BLYP+U predicts that MgVPO$_6$ (space group Cm) has a calculated electronic band gap of 2.30 eV. HSE06@PBE predicts that 6H-PbI2 (space group P3m1) has a calculated electronic band gap of 2.81 eV. When PbI2 (P-3m1) is measured, the band gap is 2.55 eV. r2SCAN meta-GGA gives the (001) surface plane of rutile-type iridium(IV) oxide (7.9 Å film) a calculated electronic band gap of 0.00 eV. In the lab, bulk IrO2 (rutile, P42/mnm) shows a band gap of 0 eV (metallic, no gap). HSE06@PBE gives alpha-Ga2O3 (space group R-3c) a calculated electronic band gap of 4.43 eV. Experimentally, it has a band gap of 5.1 eV (α, corundum). HSE06@PBE predicts that SnZnSSe (space group R3m) has a calculated electronic band gap of 1.37 eV. HSE06@PBE gives the (11-20) surface of In2AlP2As (space group P3m1) (6.2 Å film) a calculated electronic band gap of 1.31 eV. DFT (PBEsol) predicts that the (010) surface plane of CaLa$_5$ (space group C2/m) (7.5 Å film) has a calculated electronic band gap of 0.00 eV. AM05 predicts that the (110) surface plane of bcc gold (9.3 Å film) has a calculated electronic band gap of 0.00 eV. When bulk Au (Fm-3m) is measured, the band gap is 0 eV (a metal, no gap). DFT (PBE) gives the (110) surface plane of beta-cobalt metal (9.8 Å film) (remark: doubtful) a calculated electronic band gap of 0.00 eV. In the lab, bulk Co (A1, Fm-3m) shows a band gap of 0 eV (metallic, no gap). HSE06 hybrid DFT predicts that the (001) surface of PtSnS (space group P213) (9.2 Å film) has a calculated electronic band gap of 1.13 eV. r2SCAN meta-GGA gives Be$_2$GaTi$_3$ (space group P$\bar{3}$m1) a calculated electronic band gap of 0.00 eV. r2SCAN meta-GGA predicts that the (100) surface plane of Fe$_2$Ni$_3$ (space group C2/m) (10.6 Å film) has a calculated electronic band gap of 0.00 eV. DFT (PBEsol) predicts that the (010) surface of HfMoSi (space group Pnma) (5.2 Å film) has a calculated electronic band gap of 0.00 eV. HSE06@PBE predicts that the (100) surface plane of ordered Sn$_{0.5}$Si$_{0.5}$O$_2$ (space group P$\bar{4}$2$_1$m) (8.9 Å film) has a calculated electronic band gap of 3.72 eV. DFT (PBEsol) gives CrTiZrN$_3$ (space group Imm2) a calculated electronic band gap of 0.00 eV. DFT (PBE) gives the (100) surface plane of BaTeS$_2$ (space group P$\bar{4}$2$_1$m) (14.4 Å film) a calculated electronic band gap of 1.21 eV. TASK gives ZrCl4 (space group P2/c) a calculated electronic band gap of 4.58 eV. PBEsol0 predicts that TiSi$_4$C$_5$ (space group R3m) has a calculated electronic band gap of 2.50 eV. r2SCAN meta-GGA predicts that Si$_3$C (space group Pmn2$_1$) has a calculated electronic band gap of 0.00 eV. PBE0 gives the (110) surface of xenotime YPO4 (space group I41/amd) (12.2 Å film) a calculated electronic band gap of 7.23 eV. In experiments on bulk YPO4 (I41/amd), the optical gap is 8.55 eV (powder, 7 K, exciton peak in VUV luminescence excitation spectrum). r2SCAN meta-GGA predicts that Sn5Ge11 (space group Pm) has a calculated electronic band gap of 0.00 eV. DFT-LDA gives a sheet of Mo4S3Te5 (space group Pm) (2 layers) a calculated electronic band gap of 0.00 eV. HSE06@PBE predicts that GeSiN$_2$O (space group P2$_1$) has a calculated electronic band gap of 5.21 eV. HSE06@PBE predicts that ZnTlGaO$_4$ (space group R3m) has a calculated electronic band gap of 1.83 eV. DFT (PBEsol) predicts that the (100) surface plane of In$_2$GaP$_3$ (space group I$\bar{4}$m2) (8.1 Å film) has a calculated electronic band gap of 1.11 eV. PW91 predicts that the (100) surface plane of FeMoSi$_2$ (space group P2$_1$) (14.0 Å film) has a calculated electronic band gap of 0.00 eV. DFT (PBE) predicts that a sheet of Al4In2TeSe3S2 has a calculated electronic band gap of 2.13 eV. r2SCAN+D3(BJ) predicts that a sheet of In3GaSe4 (space group Cm) (2 layers) has a calculated electronic band gap of 1.42 eV. HSE06@PBE predicts that a sheet of 3R-WS2 (space group R3m) (1 layer) has a calculated electronic band gap of 2.41 eV. As measured, WS2 (R3m) has an optical gap of 2.0 eV (nanostructure, 1 layer, 295 K, photoluminescence). PBEsol0 gives LaPtSb (space group F$\bar{4}$3m) a calculated electronic band gap of 1.71 eV. DFT (PBE) predicts that the (110) surface of CaCrO4 (space group I41/amd) (7.8 Å film) (remark: doubtful) has a calculated electronic band gap of 2.22 eV. r2SCAN meta-GGA predicts that AlIn3Ga2Te4S4 (space group Pm) has a calculated electronic band gap of 0.00 eV.